Calculated properties

Within GLLB-SC, CsPbCO3H (space group P-6m2, #187) (at 1.5 GPa) (remark: doubtful) is found to have a me* of 0.25 m0.
Within PET-OMat-S (machine-learned potential), AuHgGa2 (space group Cmcm) is found to have a K0 of 55 GPa.
TiCa4Ba2O8 (space group I4/mmm, #139) was studied in rigid-ion Morse (force field) (remark: without LO-TO splitting), where its highest phonon wavenumber at q = 0 (without LO–TO splitting) equals 668 cm⁻¹.
Within HISS, InV3 (space group P63/mmc, #194) (remark: doubtful: the average over energy may be far from the value at the Fermi level itself, and can even change the other way) is found to have a density of states N(E) averaged over approximately EF ± 0.2 eV of 0.683 states/eV per atom.
ordered Ta1.5Nb0.5Mo (space group I4/mmm, #139) (I4/mmm-type order, 67% pairs of dissimilar atoms) was studied in r2SCAN meta-GGA, where its mass per unit volume equals 13.39 g/cc, its mean NN distance equals 2.800 angstrom, its cell length a equals 4.588 angstrom and its c lattice constant equals 19.51 angstrom.
CuAuSb (space group F-43m, #216) was studied in PET-OMat-S (machine-learned potential), where its enthalpy of formation equals 0.04 eV/atom.
Within DFT (PBEsol), SrWF6 (space group Fm-3m) is found to have a mass per unit volume of 3.877 g/cc, a mean NN distance of 2.015 angstrom, a cell length a of 8.708 angstrom and an average distance from the W site to its 6 nearest neighbors of 1.961 angstrom.
Al2CaP2 (space group P63/mmc, #194) was studied in HSE06 hybrid DFT, where its atomic volume equals 21.3 Å³/atom.
CdKFBrCl (space group Pm, #6) (Pm-type order, 43% pairs of dissimilar atoms) was studied in AM05 (remark: doubtful: it includes the strain energy of another functional's geometry), where its energy per atom referenced to the Pm-ordered phase with 57% unlike pairs equals 0.628 meV atom⁻¹.
cubic potassium hexachlorostannate(IV) (+2% biaxial strain in (001), no Poisson relaxation) was studied in r2SCAN meta-GGA, where its calculated energy gap equals 3.02 eV.
CdBa2As2 (space group Ibam, #72) (constrained to the Ba2MgAs2 lattice) was studied in DFT (PBEsol) (remark: doubtful), where its harmonic average of the effective mass of holes over crystal directions equals 0.328 m0.
RuZr2Ge2 (space group P4/mbm, #127) (ε_[110] = -1%, uniaxial) was studied in HSEsol, where its atomic volume equals 16.8 Å³/atom.
Experiment gives unstrained AlAu2 (phase not stated) a band gap of 0 eV (metallic, no gap). AlAu2 (space group Immm, #71) (constrained to the Cd2Al lattice) was studied in HSE06 hybrid DFT, where its calculated energy gap equals 0.00 eV.
Within HSE06 hybrid DFT, InFe2Y2 (space group Cmmm, #65) (-0.8% (010) biaxial strain) is found to have a density of states N(E) averaged over approximately EF ± 0.2 eV of 0.529 states/eV per atom, an elastic strain energy of 1.256 meV atom⁻¹ and a mean in-plane normal stress in the tension-positive convention of -1.264 GPa.
Within evGW0+BSE, SrCaSnO4 (space group Cmcm) is found to have a n at 589 nm including e–h interaction of 1.973.
When CdGeP2 (I-42d) is measured, the Debye temperature is 340 K. chalcopyrite cadmium germanium diphosphide (space group I-42d, #122) was studied in r2SCAN meta-GGA, where its single-crystal elastic constant C33 equals 100.5 GPa, its single-crystal elastic constant C44 equals 52.88 GPa, its Voigt-Reuss-Hill Poisson ratio ν_VRH equals 0.276, its longitudinal sound speed in the polycrystalline material equals 5.268 km s⁻¹, its shear sound speed (polycrystalline) equals 2.931 km s⁻¹ and its Debye temperature derived from elastic moduli equals 344.4 K.
LuC2 (lutetium dicarbide) (space group C2/c, #15) (constrained to the GdC2 lattice) was studied in r2SCAN meta-GGA, where its K0 equals 52 GPa.
Within HSE06 hybrid DFT, ZnMg5STe5 (space group P3m1, #156) is found to have a calculated energy gap of 2.41 eV.
ZrMo2O8 (zirconium(IV) molybdate) (space group P-3m1, #164) (ε_[11-20] = +1%, uniaxial) was studied in rev-vdW-DF2 (remark: doubtful: the cells may differ in a second way, such as a distortion that only some of them made, so their differences needn't come from the stated change), where its harmonic average of the effective mass of holes over crystal directions equals 3.073 m0 and its σ_uniaxial (tensile > 0) equals -0.425 GPa.
Within HSE06 hybrid DFT, Pb4Ga4GeS12 (space group P-421c) (+1.2% biaxial strain in the (001) plane) (remark: without LO-TO splitting) is found to have a highest phonon wavenumber at q = 0 (without LO–TO splitting) of 404 cm⁻¹.
ZrS2 (space group P63mc) was studied in HSE12s, where its calculated smallest valence-to-conduction band gap at the same k-point equals 2.469 eV and its harmonic average of the effective mass of holes over crystal directions equals 0.816 m0.
MgAl2PbO6 (space group R3) was studied in MACE-MPA-0 (machine-learned potential), where its enthalpy of formation equals -2.38 eV/atom.
Within r2SCAN meta-GGA, In6N4PAs (space group P3m1) is found to have a cell length a of 3.740 angstrom, a c lattice constant of 18.80 angstrom, a mass per unit volume of 6.203 g/cc, a mean NN distance of 2.234 angstrom, a shortest N–neighbor distance in the first coordination shell of 2.152 angstrom and a longest N–neighbour distance in the first coordination sphere of 2.247 angstrom.
Within DFT (PBEsol), Sc5Ge3 (space group P63/mcm) (-3% biaxial strain in the (0001) plane) is found to have an atomic volume of 18.7 Å³/atom.
Within HSE06 hybrid DFT, Nb2CaS6 (space group C2/m, #12) (-3% axial strain along [100] at fixed cross-section) is found to have a calculated smallest valence-to-conduction band gap at the same k-point of 1.784 eV, an elastic strain energy of 5.963 meV atom⁻¹ and a σ_uniaxial (tensile > 0) of -2.357 GPa.
Ag2CaBaAs2 (space group P-3m1, #164) (ε_[11-20] = +0.75%, uniaxial) was studied in evGW0@r2SCAN, where its calculated smallest valence-to-conduction band gap at the same k-point equals 0.298 eV.
In experiments on BaTiSe3 (P31c), the refractive index is 3.2 (in the basal plane, polarised FTIR with ellipsometry). Within DFT (PBEsol), BaTiSe3 (barium titanium selenide) (space group P3m1, #156) (remark: doubtful) is found to have an average electronic part of the relative permittivity of 15.68 and an orientationally averaged refractive index in the long-wavelength limit of 3.959.
Within r2SCAN+D3(BJ), GaBN2 (space group P-6m2) (at 3 GPa) is found to have an atomic volume of 11.6 Å³/atom.
AgZn2GaO4 (space group I-42m) was studied in HSE06 hybrid DFT, where its calculated smallest valence-to-conduction band gap at the same k-point equals 1.884 eV.
TaAu3Se4 (space group Imm2, #44) was studied in r2SCAN meta-GGA, where its calculated energy gap equals 0.00 eV.
Within PBEsol+SOC, SnNiLuLi (space group F-43m, #216) is found to have a calculated energy gap of 0.41 eV.
Within HSE06 hybrid DFT, MoW4Nb (space group C2/m, #12) is found to have a density of states N(E) averaged over approximately EF ± 0.2 eV of 0.304 states/eV per atom, a Voigt–Reuss–Hill shear modulus of 139.2 GPa, a Hill-averaged Young's modulus of 361.2 GPa, a Voigt-Reuss-Hill Poisson ratio ν_VRH of 0.298, a longitudinal sound speed in the polycrystalline material of 5.500 km s⁻¹ and a shear sound speed (polycrystalline) of 2.952 km s⁻¹.